Within r2SCAN+rVV10, the (10-14) Li<sub>2</sub>CaMg<sub>2</sub>GeTe<sub>2</sub> surface (R-3m) is found to have a surface energy σ of 0.53 J/m2.
Within r²SCAN, TlSc8Se3S9 (Cm) is found to have a volume per atom of 23.9 Å^3/atom.
Within r2SCAN+rVV10, Ba<sub>2</sub>SnP<sub>2</sub>Te (Pnma) is found to have a modulus of elasticity in shear of 12 GPa and a Young modulus of 31 GPa.
Within DD-RSH-CAM with spin-orbit coupling, GeSi<sub>3</sub>O (P3) is found to have a calculated band gap of 1.20 eV.
Within r²SCAN, the (100) TiCuGaGe surface (Pmmm) is found to have a surface energy σ of 1.15 J/m2.
Within r²SCAN, the (111) Pd<sub>3</sub>B surface (Cmcm) is found to have a work function of 4.63 eV.
InGaAs<sub>2</sub> (P-42c) was studied in r²SCAN, where its ρ<sub>calc</sub> equals 5.45 g cm⁻³, its formation energy with respect to competing phases equals 17 meV per atom and its cohesive energy (E<sub>coh</sub>) equals 3.14 eV per atom.
Ba<sub>3</sub>ZrTi<sub>2</sub>N<sub>6</sub> (Pmmn) was studied in r²SCAN, where its modulus of elasticity in shear equals 47 GPa and its Young modulus equals 123 GPa.
Within PBEsol, La<sub>47</sub>MgNi<sub>15</sub>N (Cm) is found to have a calculated band gap of 0.00 eV.
NaSr<sub>4</sub>GdAg<sub>6</sub>(AsO<sub>4</sub>)<sub>6</sub> (P1) was studied in r²SCAN, where its ρ<sub>calc</sub> equals 5.41 g cm⁻³ and its formation energy with respect to competing phases equals 40 meV per atom.
Within r2SCAN+rVV10, Na<sub>2</sub>HgTe (Fm-3m) is found to have a volume per atom of 26.7 Å^3/atom.
Ir2Mo3O12 (R-3c) was studied in the study of doping limits (r2SCAN, against HSE06's band edges), where its p-type doping limit above the VBM equals 0.20 eV and its n-type Fermi-level pinning position below the conduction band edge equals 0.56 eV.
In2AuPdRh (Amm2, orthorhombic) was studied in r2SCAN+rVV10, where its formation energy from the elements equals -0.41 eV per atom.
Within rev-vdW-DF2, titanium(III) bromide (Fddd) is found to have a volume per atom of 26.7 Å^3/atom. In the lab, TiBr3 (R-3) shows a volume of 28.21 Å³/atom (diffraction).
Within HSE06, LiCd<sub>2</sub>GaTe<sub>4</sub> (I-4) is found to have a calculated smallest direct band-gap energy E<sub>g</sub>,dir of 1.86 eV, a calculated band gap with SOC of 1.56 eV, a ρ<sub>calc</sub> of 5.21 g cm⁻³ and a formation energy with respect to competing phases of 5 meV per atom.
Within HSE06, Cd2SeS (R-3m) is found to have a calculated smallest direct band-gap energy E<sub>g</sub>,dir of 0.76 eV and a calculated band gap with SOC of 0.50 eV.